DFT results

Mg2BeCd3Te6 [P3m1, No. 156], antimony dopant on a tellurium site (site 3 of 6), 4.17% Sb; HSE06 (remark: doubtful: the run may have ended in a false, metastable or unconverged electronic or spin state); calculated maximum bandgap in the neighbourhood of the Fermi energy 1.722 eV; total spin magnetic moment of the cell 0.000 μB; largest local spin magnetic moment μ_spin 0.000 μB
PdCo2Ta4Se12, neutral antisite cobalt on the selenium sublattice (site 3 of 6) in a sheet, 38-atom cell; r²SCAN; total spin magnetic moment of the cell 1 μB; largest local spin magnetic moment μ_spin 1.542 μB
K2HgCl4 [C2/m, No. 12]; r²SCAN; atomic volume 29.1 Å3/atom; vs experiment: K2HgCl4 (Pnma): volume 30.60 Å³/atom (diffraction)
LaScPt2Ge2 [P-3m1, No. 164], (11-20)-oriented surface, 8.7 Å film; GGA-PBEsol; work function Φ 4.15 eV
CuIrS2 [P21/m, No. 11]; GGA-PBEsol; calculated maximum bandgap in the neighbourhood of the Fermi energy 0.718 eV; calculated gap between the highest occupied and lowest unoccupied levels 0.718 eV
Ni2SiO4 [Fd-3m], Be substituting for Ni, 12.5% Be; SCAN0; calculated maximum bandgap in the neighbourhood of the Fermi energy 6.393 eV; calculated gap between the highest occupied and lowest unoccupied levels 6.393 eV; total spin magnetic moment of the cell 14 μB; largest local spin magnetic moment μ_spin 1.760 μB
WCoGe [P-62m, No. 189], (10-10)-oriented surface, 15.6 Å film; HSE12s (remark: doubtful); work function Φ 4.49 eV
Sc6Au5Ag, (010) film, about 7 Å thick ({110} on the underlying cubic axes), with Li for the outermost Au; OFR2; work function Φ 3.62 eV
La2Fe3 [P-3m1, No. 164], (10-10)-oriented surface, 10.5 Å film; MS-PBEl; DOS within ~0.2 eV of EF 0.788 states/eV per atom; spin polarization P close to the Fermi level 19.30 %; largest local spin magnetic moment μ_spin 2.103 μB
Tl2RuCl2Br4 [C2/m, No. 12], (001)-oriented surface, 17.5 Å film; r²SCAN; largest local spin magnetic moment μ_spin 1.415 μB
BaPtGe3 [I4mm, No. 107], (100)-oriented surface, 9.1 Å film; r²SCAN; work function Φ 3.78 eV
Cd2Zn3HgS5Te [P1, No. 1]; LMBJ; calculated bandgap 2.32 eV
SnCdBr2I2 [C2/m, No. 12]; LC-ωPBE; calculated bandgap 7.35 eV
Al3InSe4 [Cm, No. 8]; rev-vdW-DF2; hole effective mass mh* harmonically averaged over directions 0.335 m₀; ΔE_mix vs. P63/mmc InSe and P63/mmc AlSe 4.520 meV per atom
RbNa2TaSe4 [I-42m, No. 121], (100)-oriented surface, 11.3 Å film; GGA-PBEsol; surface energy σ 0.21 J/m²
Ca2Pt4CuSi3 [P-4m2, No. 115]; r²SCAN; DOS within ~0.4 eV of EF 0.490 states/eV per atom
Hf3Rh4In [R-3m, No. 166], neutral vacancy on the rhodium sublattice (8-fold site), 32-atom cell, from the pure elements; OFR2 (remark: doubtful: it includes the strain energy of another functional's geometry); E_form 1.53 eV
Li2LaBiSe4 [P2/m, No. 10], phosphorus dopant on a selenium site (next to 2 Bi, 1 La and 3 Li), 1 in 16; HSE06 (remark: doubtful: it includes the strain energy of another functional's geometry); substitution energy 2.66 eV
RuNiGe4 [I4/mcm, No. 140], gallium dopant on a germanium site, 3.12% Ga; r²SCAN; unit cell dimension a 5.860 angstrom; lattice parameter c 10.49 angstrom; average bond length at the dopant site (6 nearest neighbors) 2.598 angstrom; change in average atomic volume 0.015 %
V7Ge [Pm-3, No. 200], indium dopant on a germanium site, 1 in 4; vdW-DF2; DOS within ~0.4 eV of EF 1.114 states/eV per atom
SrV3O8 [C2/m, No. 12], (100)-oriented surface, 12.9 Å film; HSE06; ionization energy 6.39 eV
Sc5Ga3 [C2/m], In substituting for Ga (site 2 of 2), 1 in 12; HSE06; DOS within ~0.4 eV of EF 0.573 states/eV per atom
NiAg2Al5 [R3m], (11-20) surface, 4.3 Å film; LDA; spin polarization P close to the Fermi level -9.93 %; largest local spin magnetic moment μ_spin 0.274 μB
SrCaMnSe3 [Cmcm, No. 63], iodine dopant on a selenium site (6-fold site), 1 in 18; HSE06 (remark: not the ground state; doubtful: it includes the strain energy of another functional's geometry); substitution energy 2.41 eV
La5Si2Sb [Fmmm, No. 69], gallium dopant on a silicon site, 1 in 8; LDA; DOS within ~0.4 eV of EF 1.127 states/eV per atom
Ti3B4 [Immm, No. 71]; LDA; DOS within ~0.4 eV of EF 0.425 states/eV per atom
BaTeS3 [Pnma, No. 62]; DD-r²SCANH; calculated maximum bandgap in the neighbourhood of the Fermi energy 3.190 eV; calculated gap between the highest occupied and lowest unoccupied levels 3.190 eV
Fe2IrRh6 [C2/m, No. 12], (001)-oriented surface, 12.9 Å film; r²SCAN+rVV10; work function Φ 5.06 eV
IrBi2 [C2/m, No. 12]; SevenNet-l3i5 (machine-learned potential); heat of formation -0.01 eV atom⁻¹
SrAg2AlSe4 [I222], (001) surface, 7.8 Å film; GGA-PBEsol; work function Φ 5.81 eV
In8As7Sb [R3, No. 146], neutral antisite arsenic on the indium sublattice (site 2 of 4), 32-atom cell, from the pure elements; PET-OMAD-S+D3(BJ) (machine-learned potential); E_form 0.73 eV
Sn3Ge5S3Te5 [Pm, No. 6]; N12 (remark: doubtful: it includes the strain energy of another functional's geometry); heat of formation -0.16 eV atom⁻¹